DFT results

Task: estimate the r²SCAN+rVV10 result for Hf0.5Zr0.5O2 with the monoclinic P21/c structure, Y acceptors on 6.25% of the cation sublattice, O-site vacancies (1.56%) providing charge compensation (clamped to the polar phase's (001) plane at -3% biaxial strain, in its own lowest orientation, one quasi-random Hf15Zr15Y2O63 cell) (remark: not checked against measurements).
Answer: energy relative to the polar o-phase (Pca2_1) film -11.1 meV per formula unit

Q: What does PBEsol + transition-state theory with r²SCAN vibrations give for silicon-on-platinum-site plus platinum monovacancy pair in diplatinum silicide (I4/mmm) (remark: the same calculation in r2SCAN missed its lab check on diffusion in compounds; a lower path may exist)?
A: The log10 D_defect (cm²/s) at 300 °C, in-plane (⊥ c) is -11.2.

Task: estimate the r²SCAN-D4//ωB97X-D3(BJ) result for the gas-phase dissociative electron attachment e⁻ + Ta(NtBu)F3 → TaF3 + NtBu⁻ (remark: not checked against measurements).
Answer: thermochemical threshold at 0 K 5.64 eV

Q: What does B3LYP-D4/C-PCM with no outer waters give for [NbOF4(OH)]2- in aqueous media (octahedral, singlet)?
A: The highest harmonic frequency is 3794 cm^-1.

Q: What does r²SCAN give for a defect pair of a hydrogen interstitial and a hydrogen interstitial in monoclinic hafnium dioxide (net spin 1 μB at charge -1 and 0 μB at charge -2, in a metastable form at charge -1) (remark: one charge is never the lowest (negative U); it has rearranged away from the named sites; the pair isn't bound at some charges; the host also self-traps holes; such values missed their lab check)?
A: The 0 K emission peak width (FWHM) for capture of a VBM hole by the -2 charge state is 0.41 eV.

Task: estimate the optB88-vdW//rev-vdW-DF2 result for the reaction Al(Me-amd)(CH3)* → Al(CH3)* + Me-amd* on Cu(111) (Me-amd: N,N'-dimethylacetamidinate) (remark: the same calculation in rev-vdW-DF2 missed its lab check).
Answer: activation energy from the adsorbed reactant 1.15 eV

Q: What does PBEsol ΔSCF on r²SCAN+rVV10 geometries give for a surface Rh atom (bonded to 9 Rh, and to Nb of the adsorbate; 0.1 Å above the adsorbate-free surface's top heavy atom) beside reacted NbCl5 (split into Cl4Nb (on Rh) and Cl (on Rh)) on clean (111) surface of rhodium (coverage 1.01 per nm²) (remark: its lab check passed, but had no case like this; other products may be lower)?
A: The Fermi-referenced Rh 3d5/2 XPS binding energy calibrated to a single measured peak is 307.26 eV and the Rh 3d5/2 chemical shift referenced to the substrate's own Rh 3d5/2 line is 0.04 eV.

Q: What does HSE06 on r²SCAN geometries give for a Zn atom (neighbours O at 1.87, 1.92, 2.16 and 2.20 Å; nearest metal Zn at 2.84 Å; 4.93 Å from the defect) at an O vacancy (charge +1; the missing O was bonded to 4 Zn; nearest metals Zn at 1.6 Å, Zn at 2.1 Å, Zn at 2.7 Å, Zn at 2.7 Å and Ga at 3.2 Å) in a-GaZnO (Ga:Zn = 1:5) (remark: not checked against measurements; a learned potential made the glass; the isotropic part lacks core polarization; this form is never the stable one in HSE06)?
A: The Fermi contact term a_iso for ⁶⁷Zn is 7.5 MHz, the smallest-magnitude principal value of the ⁶⁷Zn hyperfine tensor is 6.7 MHz, the zinc-67 principal hyperfine parameter A of intermediate magnitude is 7.2 MHz and the ⁶⁷Zn hyperfine coupling A_zz (largest-magnitude principal value) is 8.5 MHz.

Task: estimate the transition-state theory on r²SCAN+rVV10 result for RuO4 adsorbed on a full inhibitor layer of 1,2,4-triazole (bound by triazole + NH2* → C2H2N3* + NH3; 3.4 per nm²) on a-Si3N4 with 4.3 NH2/nm² and 4.3 NH/nm² (1.16 nm² cell, gas at 10 Pa) (remark: not checked against measurements; one patch of a glass that a learned potential made; the slab has a lower form; with estimated vibrations).
Answer: log10 θ_mol,eq (fractional, non-reactive) at 250 °C -5.7

Task: estimate the r²SCAN + Boltzmann transport result for Ag1 Ca1 (Cmcm) (remark: this method missed its lab check).
Answer: λ_a at 295 K, electron mean free path from (ρλ)_a/ρ_ph,a 11.7 nm, b-axis electron mean free path at 295 K, ρλ/ρ_ph 11.4 nm, electron mean free path λ along c at 295 K, from the ρλ product and the phonon-limited resistivity 13.5 nm, electron mean free path along [100], weighted by contribution to the current, at 295 K 13.6 nm, current-weighted average electronic mean free path in the b direction at 295 K 13.6 nm and current-weighted average electronic mean free path in the c direction at 295 K 14.8 nm

Q: What does HSE give for a beryllium atom occupying a silicon lattice site in α-quartz silicon dioxide (P3221) (in its lowest form at each charge) (remark: the supercell may bias an open shell's anisotropy; not checked against measurements)?
A: The sensitivity of the defect formation energy to biaxial tensile strain in the (001) plane, charge state -1, electron chemical potential at the VBM is -46 meV/%, the rate of change of the formation energy with uniaxial-stress tensile strain along [100], q = -1, Fermi energy at the valence band edge, lowest value over orientations is -38 meV/% and the max. dE_f/dε over orientations (uniaxial stress ∥ [100], tensile ε > 0, q = -1, E_F = E_VBM) is -1 meV/%.

Q: What does HSE06-D3(BJ)//r²SCAN+rVV10 give for the etch step (*Si)3Si(CH3) + HF(g) + HF(g) → (*Si)2SiF(CH3) + *SiH + HF(g) (HF breaking the Si-Si back bond, with a second HF as the proton's relay) on Si(111):CH3 (one CH3 bound to each first-layer Si) (1.15 nm² cell) (remark: r2SCAN+rVV10 missed its lab check on barriers)?
A: The forward barrier from the adsorbed state is 2.12 eV, the ΔE_TS vs. isolated reactants is 1.67 eV, the reverse barrier height measured from the adsorbed product state is 1.62 eV and the overall reaction barrier, taken as the greatest climb from any state to a later one on the energy profile including desorption is 2.12 eV.

Q: What does HSE06 on r²SCAN geometries give for an O atom (bonded to 2 In and 2 Zn; 3.09 Å from the defect) at an O vacancy holding two H (charge +2; as one H on metal and a hydroxyl; the missing O was bonded to 2 In and 2 Zn; nearest metals In at 2.2 Å, In at 2.6 Å, Zn at 2.7 Å, Zn at 3.0 Å and In at 3.8 Å) in amorphous In-Ga-Zn oxide (In:Ga:Zn = 2:1:2) (remark: such values missed their lab check; a learned potential made the glass; the structure isn't a minimum in HSE06)?
A: The ¹⁷O quadrupole coupling constant (C_Q) is 2.40 MHz.

Task: estimate the rev-vdW-DF2 result for pseudomorphic iridium on aluminum (110) (remark: the same calculation in r2SCAN+rVV10 missed its lab check on wetting; the first layer mixes with or tears the substrate; a form with a torn or sheared substrate is lower).
Answer: energy per atom to add ML 3, referenced to strain-free bulk metal -0.21 eV and energy to add 2 monolayers together from the unstrained bulk metal, per cell with one atom in each 0.41 eV

Task: estimate the r²SCAN+rVV10 result for an O atom (in O2Ru; bonded to Ru, and to Ru of the surface) of reacted RuO4 (split into O2Ru (on Ru) and 2 × O (on Ru)) on clean (0001) surface of ruthenium (coverage 0.99 per nm²) (remark: other products may be lower).
Answer: internuclear distance of the oxygen-ruthenium bond 1.80 Å, O–Ru(surf) bond length 2.00 Å and height along the surface normal, measured from the adsorbate-free slab's topmost heavy atom 2.0 Å

Task: estimate the ωB97M-V without VV10//ωB97X-D3(BJ) result for gaseous SiH2FI (name: fluoroiodosilane).
Answer: molecular dipole moment 1.22 D

Q: What does HSE give for Ti_Mo–V_Te complex in free-standing monolayer 2H-MoTe2 (remark: a charge is only barely stable)?
A: The upper limit of the stable charge-state range is 1 e and the smallest stable q (signed) is -2 e.

Task: estimate the r²SCAN with semicore states result for an O atom (bonded to 3 Ga at 1.87 to 1.98 Å) in a-GaZnO (Ga:Zn = 5:1) (defect-free, quenched sample 1) (remark: such values missed their lab check; a learned potential made the glass).
Answer: ¹⁷O quadrupole coupling constant (C_Q) 3.75 MHz

Q: What does HSE give for the oxygen vacancy in hafnium orthosilicate (I41/amd) (charge -1, spin 1/2, about Cs symmetry, nucleus: Si with 4 O at 1.59 to 1.64 Å, 3.16 Å from the atom with the most spin) (remark: this charge is never the stable one)?
A: The N↑ − N↓ in the atom's Voronoi cell is 0.008 electrons, the s-projected spin magnetization within the atom's PAW sphere is 0.003 electrons, the l = 1 component of the spin population in the atom's PAW sphere is 0.004 electrons and the integrated d spin density inside the atomic PAW sphere is 0.001 electrons.

Task: estimate the HSE06 on r²SCAN+rVV10 geometries result for polar orthorhombic (Pca21) HfO2 with Si on 6.25% of the cation sites ((001) film at 0% biaxial strain, one quasi-random Hf30Si2O64 cell, uniform polarization reversal with oxygen crossing the cation planes, through Pbcm) (remark: not checked against measurements).
Answer: polarization reversal barrier 220.7 meV per formula unit

Task: estimate the r²SCAN on r²SCAN+rVV10 geometries result for reacted CoCp(CO)2 (split into C6H5CoO (on Ir) and CO (on Ir)) on Ir(111), with a quarter layer of O in fcc hollows (2×2) (coverage 0.98 per nm²) (remark: other products may be lower).
Answer: work function after adsorption 4.69 eV

Task: estimate the RPBE on rescaled r²SCAN geometries result for a free-standing wire, 0.83 nm across and running along [10-10], of tungsten monocarbide (P-6m2) (26 atoms per repeat, as W13C13).
Answer: density of states at the Fermi level 0.417 states/(eV atom)

Task: estimate the PBE0-D3(BJ)/SMD//B3LYP-D4 with 12 explicit outer waters result for the complexation reaction [CrCl3(H2O)3] + Cl⁻ ⇌ [CrCl4(H2O)2]⁻ + H2O in aqueous solution (remark: the same calculation in ωB97M-V/SMD missed its lab check; the method's mean absolute error on like measurements is 2.2 log units).
Answer: log10 of the association constant at 25 °C -2.8

Task: estimate the r²SCAN+rVV10 result for an F atom (in F2N; bonded to N, and to Ti of the surface) of reacted NF3 (split into F2N (on Ti) and F (on Ti)) on TiN(111) slab capped by a complete O plane in place of the next N plane, with one O–H bond per three capping O atoms (coverage 1.08 per nm²) (remark: an idealized termination; other products may be lower).
Answer: internuclear distance of the fluorine-nitrogen bond 1.49 Å, F–Ti(surf) bond length 2.20 Å and height along the surface normal, measured from the adsorbate-free slab's topmost heavy atom 2.4 Å

Task: estimate the r²SCAN+rVV10 result for the etch step (*Ge)(*GeCl)(*Si)SiCl + HCl(g) → (*Ge)(*Si)SiCl2 + *GeHCl (HCl breaking the Si-Ge dimer bond) on Si0.5Ge0.5(100)-(2×1), with one Cl on each dimer atom (1.22 nm² cell) (remark: one random arrangement of the alloy).
Answer: ZPE(TS) − ZPE(adsorbed state) -0.07 eV, ΔZPE of the transition state relative to the separated reactants -0.04 eV, ZPE contribution to the adsorption energy of the unreacted adsorbed state 0.03 eV and ZPVE correction to ΔE_rxn (product relative to separated reactants) 0.06 eV

Task: estimate the rev-vdW-DF2 result for C2H6* decomposition to 2 CH3* over silicon-terminated HfSi(210) (axis convention b < c < a) (remark: this method missed its lab check).
Answer: activation energy from the adsorbed reactant 2.53 eV and E_TS relative to the gas-phase reactant 2.11 eV

Task: estimate the PBE0-D3(BJ) result for the gas-phase reaction Mo(NMe2)4 → Mo(NMe2)3 + NMe2 (remark: not checked against measurements).
Answer: BDE at 298 K 272.7 kJ/mol and entropy of reaction at 298 K and 1 bar 219 J/(mol K)

Q: What does harmonic transition-state theory on r²SCAN+rVV10//rev-vdW-DF2 give for the loss of one H atom from adsorbed CH3CHCH2 to the Mo(110) surface, leaving CH3CCH2* and H* (remark: the same calculation in rev-vdW-DF2 missed its lab check on barriers)?
A: The log10 k_f(200 °C) in s⁻¹ is 10.0, the log10 k_f(300 °C) in s⁻¹ is 10.6, the log10 k_f(400 °C) in s⁻¹ is 11.0, the log10 k_b (s⁻¹ per site, unit coverages) at 300 °C is 4.3 and the log10 of the reactive sticking probability at 300 °C is 0.0.

Q: What does r²SCAN with HSE06 band edges give for a strontium atom occupying a lead lattice site in antiferroelectric lead zirconium oxide (on the 4h site with 8 O neighbours at a mean 2.73 Å) (remark: a charge may not be stable; may be too deep; the host's gap is unsure; the carriers probably lie mostly on the host's atoms; the carriers may be the host's own)?
A: The charge-state transition level (0/-2) referenced to the VBM is 3.80 eV and the charge-state transition level (0/-2) under the CBM is 0.05 eV.

Q: What does LAK on r²SCAN geometries give for a Zn atom (neighbours O at 1.83, 1.90 and 1.92 Å; nearest metal Zn at 2.83 Å; 2.49 Å from the defect) at an O vacancy (charge +2; the missing O was bonded to 2 In and 2 Zn; nearest metals Zn at 1.9 Å, In at 2.2 Å, In at 2.3 Å, Zn at 2.5 Å and In at 3.6 Å) in non-crystalline In–Ga–Zn oxide with [In]:[Ga]:[Zn] = 3:1:2 (remark: such values missed their lab check; a learned potential made the glass)?
A: The QCC C_Q for Zn-67 is 52.1 MHz and the quadrupole asymmetry parameter η is 0.47.

Q: What does HSE06 on r²SCAN geometries give for an O atom (bonded to 1 Ga and 2 Zn; 2.77 Å from the defect) at an O vacancy holding two H (charge +2; as one H on metal and a hydroxyl; the missing O was bonded to 3 In and 1 Zn; nearest metals In at 1.8 Å, Zn at 2.0 Å, In at 2.4 Å, In at 2.6 Å and Ga at 3.5 Å) in amorphous InGaZnO4 (remark: such values missed their lab check; a learned potential made the glass; includes a lasting rearrangement of the glass)?
A: The ¹⁷O quadrupole coupling constant (C_Q) is 5.48 MHz.

Task: estimate the GGA-PBEsol result for L12 scandium trialuminide.
Answer: cell parameter a 4.0712 Å
In the lab, it shows a = 4.103 Å (L12 ordered cubic, 300 K).